{"formula": "HfSSe", "sg": "P2/m, #10", "case": "two-dimensional crystal, 2L", "xc": "PBE+D3(BJ)", "valence band maximum below the vacuum level [eV]": 5.71}
{"formula": "(001) rock salt BaS surface", "case": "slab thickness = 12.9 Å", "xc": "PBE", "valence band maximum below the vacuum level [eV]": 4.22, "observed": "BaS (cubic, Fm-3m): ionisation energy = 4.9 eV (298 K, photoelectric threshold)"}
{"formula": "orthorhombic GeS", "sg": "Pnma", "case": "sheet, 1 layer", "xc": "vdW-DF-cx", "valence band maximum below the vacuum level [eV]": 5.07, "observed": "GeS (orthorhombic layered, Pnma): ionisation energy = 5.74 eV (XPS)"}
{"formula": "(10-10) Ce2ZrO6 surface", "sg": "P-3m1, #164", "case": "slab thickness = 13.2 Å", "xc": "PBE", "valence band maximum below the vacuum level [eV]": 5.37}